compound	space group	system	theory	result	observed
SnS (tin monosulfide)	P213	-	HSE06	calculated smallest direct band-gap energy Eg,dir 1.43 eV	SnS (alpha-SnS, orthorhombic Pnma): smallest direct gap 1.3 eV (single crystal, 300 K, spectroscopic ellipsometry)
BaLu2MnO5	Pnma	(011) surface	r2SCAN+U	surface energy 1.11 J/m²	-
LaMg2N4Ta	P3121	temperature: 300	Boltzmann equation in PET-MAD, on a structure that the potential relaxed and DFT didn't	average phonon thermal conductivity at 300 K from Boltzmann transport with an ML potential 2.70 W/mK; κL along the highest-κL direction (BTE, MLIP, 300 K) 3.08 W/mK; phonon thermal conductivity κph in the direction where it is lowest, from the Boltzmann equation with an ML potential at 300 K 2.51 W/mK; MLIP-based Boltzmann-transport lattice thermal conductivity anisotropy (highest/lowest direction) at 300 K 1.23; Tr(κL)/3 of the isotope-pure crystal at 300 K from the phonon Boltzmann equation with an ML interatomic potential 2.72 W/mK; average fractional linewidth Γ/ω at T = 300 K from the phonon BTE with an ML potential 2.36 %	-
HgMn2S3	P3m1	-	r²SCAN	largest local moment 4.18 Bohr magnetons; magnetic polarization J 0.00 T; energy gain of the FM state over the most stable alternative spin configuration -133 meV per magnetic atom	-
BiCaGe	Cmcm	-	rev-vdW-DF2	ΔHf -0.47 eV per atom	-
Na4ZnP2	R-3m	-	G0W0 with spin-orbit coupling	calculated band gap Eg 2.19 eV	-
TeSe	C2/m	-	r2SCAN+rVV10	calculated density 6.33 g/cm^3; energy relative to competing phases 132 meV/atom; atomization energy per atom 2.49 eV per atom; N(EF) 0.46 per eV per atom	-
Ag2BeS4Si	I-4	-	r²SCAN	calculated density 4.14 g/cm^3; energy relative to competing phases -3 meV/atom; atomization energy per atom 3.91 eV per atom	-